Simulation summary

- orthorhombic DyMg₇ (Pmmn, #59): DFT-PBE (remark: 4f moments left out) total magnetic moment per atom 0.00 μB/atom
- hexagonal Al₃Mn₂Th (P6/mmm, #191): DFT-r2SCAN formation enthalpy -0.41 eV atom⁻¹
- rock salt BrNa (Fm3̄m, #225): DFT-r2SCAN atomic volume 26.3 Å³ per atom [lab value: volume = 26.64 Å³/atom (diffraction)]
- monoclinic Be₂BrI₃ (C2, #5): DFT-HSE06 theoretical VBM–CBM gap 4.99 eV
- tetragonal Ag₂AuIn₄Pb₂ (I4/mmm, #139): DFT-r2SCAN atomic volume 25.5 Å³ per atom
- monoclinic Li₂MnNiO₄ (P2/c, #13): DFT-PBE atomic volume 8.8 Å³ per atom
- triclinic BaN₉PSi₅ (P1, #1): DFT-r2SCAN total magnetic moment per atom 0.00 μB/atom
- monoclinic FeSi₂ (C2/m, #12): DFT-r2SCAN formation enthalpy -0.15 eV atom⁻¹ [lab value: FeSi2 (Cmce): formation enthalpy = -81.6 kJ/mol (298 K)]